tetragonal SnSi2Ge3 [I-4m2, no. 119], +1.5% biaxial strain in the (001) plane
functional: DFT (LDA)
mean atomic volume: 23.4 A^3/atom

B4 zinc oxide, +2% uniaxial strain along [1-100]
functional: PW91
mean atomic volume: 12.2 A^3/atom
observed: unstrained ZnO (P63mc): volume = 11.90 Å³/atom (298 K, diffraction)

Y2GaPb2As [Amm2]
functional: DFT (PBE)
mean atomic volume: 25.8 A^3/atom

trigonal PbZnS2 [P3m1, no. 156]
functional: DFT (PBE)
mean atomic volume: 27.0 A^3/atom

cubic Li2AgIn [F-43m, no. 216]
functional: PET-MAD-S 1.6 (machine-learned potential)
mean atomic volume: 17.5 A^3/atom
observed: volume = 17.74 Å³/atom (diffraction)

monoclinic VSnSe4 [P2/m, no. 10], -4.5% uniaxial strain along [010]
functional: rVV10
mean atomic volume: 23.8 A^3/atom

orthorhombic perovskite sodium magnesium fluoride, +1.5% biaxial strain in the (001) plane
functional: DFT (r2SCAN)
mean atomic volume: 11.3 A^3/atom
observed: unstrained NaMgF3 (Pnma): volume = 11.15 Å³/atom (4 K, diffraction)

cubic perovskite BaMoO3
functional: DFT (PBEsol)
mean atomic volume: 12.9 A^3/atom

Zn2SnGeO6 [R3], +0.75% biaxial strain in the (0001) plane
functional: SevenNet-l3i5 (machine-learned potential)
mean atomic volume: 10.9 A^3/atom

hexagonal CrNiAs [P-62m, no. 189]
functional: MACE-MPA-0 (machine-learned potential)
mean atomic volume: 13.5 A^3/atom
observed: volume = 13.09 Å³/atom (diffraction)

orthorhombic ScHO2 [Cmc21, no. 36]
functional: r2SCAN+D3(BJ)
mean atomic volume: 10.5 A^3/atom

tetragonal barium indium niobate (Ba2InNbO6) [P4/mmm, no. 123], +1% biaxial strain in the (001) plane
functional: SevenNet-l3i5 (machine-learned potential)
mean atomic volume: 15.2 A^3/atom